Calculated properties

1. TaNbN2 (Pmm2): DFT (PBEsol) mean density of states in a window of roughly ±0.2 eV centred on E_F 0.062 states/eV per atom
2. Co6PtNi (P-6m2): SevenNet-l3i5 (machine-learned potential) (remark: without LO-TO splitting) maximum zone-center phonon frequency (no LO-TO splitting) 277 1/cm
3. Cd₂HgS₂Se (P3m1, #156), +0.8% biaxial strain in the (0001) plane: DFT (PBE) ε_⊥ (normal to the (0001) plane) -0.678 %
4. Zr4CoPt3Si4 (Pm): DFT (PBE) mean density of states in a window of roughly ±0.4 eV centred on E_F 0.447 states/eV per atom
5. NiAg₃ (Pm3̄m, #221): SevenNet-0 (machine-learned potential) cell volume per atom 16.2 Å3/atom
6. Sr₂TiGeO₆ (Fm3̄m, #225): DFT (PBE) (remark: doubtful) directionally averaged hole effective mass (harmonic mean) 1.119 m_e
7. β-indium(II) selenide: PET-OMat-S+D3(BJ) (machine-learned potential) elastic stiffness coefficient c44 9.28 GPa
8. Mg₂SnSe₆S, nanosheet: hybrid DFT (HSE06) (remark: doubtful) ionization energy 6.74 eV
9. TaWS₄, nanosheet, +1.5% uniaxial strain along a shortest lattice vector: DFT (PBE) in-plane lateral strain -0.386 %
10. LiRuZn₂ (Fm3̄m, #225): MACE-MPA-0 (machine-learned potential) G_VRH 32.48 GPa, Hill Young's modulus E_H 87.05 GPa, elastic stiffness coefficient c11 107.0 GPa, elastic stiffness coefficient c12 82.43 GPa, elastic stiffness coefficient c44 60.72 GPa, ν_VRH 0.340
11. W₃MoGeSi₇ (Cm, #8): DFT (PBEsol) mean density of states in a window of roughly ±0.4 eV centred on E_F 0.141 states/eV per atom
12. MgZnTe2 (R-3m): DFT (PBEsol) theoretical VBM–CBM gap 0.00 eV
13. AgCu₅I₆ (Pm, #6), +1.5% uniaxial strain along [010], other dimensions held: DFT (PBE) m_e* 0.15 m_e
14. orthorhombic MgSiN2 (Pna21), -3% biaxial strain in the (100) plane, other dimensions held: DFT (PBEsol) average nearest-neighbor distance 1.792 Å, shortest Si nearest-neighbour distance 1.710 Å, distance from silicon to the furthest atom in its first coordination sphere 1.743 Å
15. Mn₂SeTe (P6̄m2, #187), on the lattice of Mn2STe: DFT (PBE) average nearest-neighbor distance 2.662 Å, mean Se-site bond distance (CN = 6) 2.624 Å
16. GaBP₂ (R3m, #160), +1.6% biaxial strain in the (0001) plane: PET-OMat-S (machine-learned potential) elastic strain energy 5.383 meV atom⁻¹, ⟨σ_∥⟩ (tension positive) 3.294 GPa
17. NiSi (F-43m): MACE-MPA-0 (machine-learned potential) formation energy per atom 0.27 eV/atom [observed: NiSi (Pnma): formation enthalpy = -86.3 kJ/mol, or -0.447 eV/atom]
18. ScNbGa₂ (P4/mmm, #123): DFT (PBE) cell volume per atom 17.6 Å3/atom
19. LaPt₂GeSi (Pmm2, #25), +4.5% biaxial strain in the (100) plane, other dimensions held: DFT (PBEsol) average nearest-neighbor distance 2.686 Å, shortest Si nearest-neighbour distance 2.498 Å, distance from silicon to the furthest atom in its first coordination sphere 2.586 Å
20. NaLiNb₂O₆ (R3, #146), -1% biaxial strain in the (0001) plane: DFT (PBE) m_e* 1.23 m_e
21. cubic monostrontium ruthenate (Pm3̄m, #221): CHGNet 0.3.0 (machine-learned potential) G_VRH 44.34 GPa, Hill Young's modulus E_H 121.5 GPa, elastic stiffness coefficient c11 224.2 GPa, elastic stiffness coefficient c12 121.3 GPa, elastic stiffness coefficient c44 40.16 GPa, ν_VRH 0.370 [observed: SrRuO3 (Pnma): shear modulus = 60.1 GPa (sound velocities), Young's modulus = 161 GPa (sound velocities), Poisson's ratio = 0.343 (polycrystal, 97% dense, ultrasonic pulse-echo)]
22. Li₂GeWS₆ (R3, #146): DFT (PBEsol) cell volume per atom 18.9 Å3/atom
23. SnSi₇ (R3m, #160): GFN1-xTB (tight binding) cell volume per atom 23.0 Å3/atom
24. Hf5MoC4 (P-3m1): DFT (PBEsol) theoretical VBM–CBM gap 0.00 eV
25. Pt3NiGe2Si2 (Pm), -2.4% uniaxial strain along [001]: DFT (r2SCAN) theoretical VBM–CBM gap 0.00 eV
26. Pb₃SnS₄ (P4/mmm, #123), +2.4% biaxial strain in the (110) plane: DFT (PBEsol) cell volume per atom 26.3 Å3/atom
27. BaSnZr₂O₆ (Pmm2, #25): SevenNet-l3i5 (machine-learned potential) lowest zone-center optical phonon frequency (negative if imaginary) 32.65 1/cm
28. Hf2Ti5IrSi8 (Pm), +3.6% biaxial strain in the (010) plane: DFT (r2SCAN) distance from silicon to the furthest atom in its first coordination sphere 3.124 Å, ε_⊥ (normal to the (010) plane) -2.832 %
29. CaCu5 (P6/mmm): LAK mean density of states in a window of roughly ±0.2 eV centred on E_F 0.410 states/eV per atom
30. TiVSi2 (Cmmm), at 4 GPa: DFT (PBE) lattice parameter a 3.449 Å, b 4.206 Å, cell parameter along the c axis 7.420 Å, crystal density 4.782 g cm⁻³, average nearest-neighbor distance 2.508 Å, shortest Ti nearest-neighbour distance 2.585 Å
31. In3P2As (Pmm2), -1% biaxial strain in the (001) plane: DFT (r2SCAN) distance from arsenic to the furthest atom in its first coordination sphere 2.624 Å, ε_⊥ (normal to the (001) plane) 1.070 %
32. HfTiO₄ (hafnium titanate) (Pc, #7), on the lattice of HfZrO4: DFT (PBEsol) theoretical VBM–CBM gap 2.75 eV [observed: HfTiO4 (orthorhombic, Pbcn): optical gap = 3.42 eV (film, annealed, indirect allowed transition, XPS Hf:Ti 0.38:0.62, optical absorption)]